DFT results

- monoclinic CsNa4H5 in C2/m: r²SCAN+D3(BJ) (remark: doubtful: it includes the strain energy of another functional's geometry) formation energy -0.25 eV per atom
- monoclinic Ag2GeS3 in Cc: r²SCAN+SOC (remark: doubtful: it includes the strain energy of another functional's geometry) formation energy -0.31 eV per atom; vs expt.: Ag2GeS3 (Cmc21): formation enthalpy = -198 kJ/mol (298 K, EMF)
- Zr3N in R-3c: DFT-r2SCAN formation energy -1.03 eV per atom
- orthorhombic Ba2SnO4 (dibarium stannate) in Pbam: DFT-r2SCAN formation energy -2.46 eV per atom
- rhombohedral RbYSTe in R3m: DFT-HSE06 formation energy -1.80 eV per atom
- cubic Sr6SnSiNF in F-43m: SevenNet-0+D3(BJ) (machine-learned potential) formation energy -1.13 eV per atom
- rock-salt GeS in Fm-3m: DFT (LDA) formation energy -0.35 eV per atom; vs expt.: GeS (orthorhombic, Pnma): formation enthalpy = -69 kJ/mol
- Sr3LaO4 in C2/m: SOGGA formation energy -2.76 eV per atom
- orthorhombic Pd3In in Pmmn: BLYP (remark: doubtful: it includes the strain energy of another functional's geometry) formation energy -0.32 eV per atom; vs expt.: Pd3In (I4/mmm): formation enthalpy = -212.6 kJ/mol (powder, 320 K, liquid-tin solution calorimetry)
- monoclinic ZrSn3Te8 in P2/m: rVV10 formation energy -0.25 eV per atom
- tetragonal TaIr2In in I4/mmm: PET-OMAD-S (machine-learned potential) formation energy -0.35 eV per atom
- monoclinic Cu2HgSnS2TeSe in Cm: DFT-HSE06 formation energy -0.35 eV per atom
- orthorhombic BaInZn2Ge in Imm2: DFT-HSE06 formation energy -0.38 eV per atom
- La4Zn4AsP3 in Imm2: DFT-HSE06 formation energy -0.98 eV per atom
- tetragonal YNbGe in P4/nmm: DFT-HSE06 (remark: doubtful: it includes the strain energy of another functional's geometry) formation energy -0.76 eV per atom
- W4VRu in P4/mmm: DFT-HSE06 (remark: doubtful: it includes the strain energy of another functional's geometry) formation energy 0.04 eV per atom
- orthorhombic InB4Sb5 in Imm2: DFT-r2SCAN formation energy 0.36 eV per atom
- hexagonal Hf4CuGeN2 in P-6m2: LAK (remark: doubtful: it includes the strain energy of another functional's geometry) formation energy -0.98 eV per atom
- rhombohedral CuSiAsTe in R3m: PET-OMAD-S (machine-learned potential) formation energy 0.03 eV per atom
- CaAu2GaAl in I-4m2: MS0 formation energy -0.74 eV per atom
- orthorhombic Ti2ZnN in Cmcm: DFT-r2SCAN formation energy -1.18 eV per atom
- tetragonal K2NbO3F in I4mm: DFT (LDA) (remark: doubtful: it includes the strain energy of another functional's geometry) formation energy -2.91 eV per atom
- orthorhombic YSc2InN4 in Pmm2: DFT-r2SCAN formation energy -1.55 eV per atom
- MgCdZn2O4 in I-4m2: DFT-PBEsol formation energy -1.58 eV per atom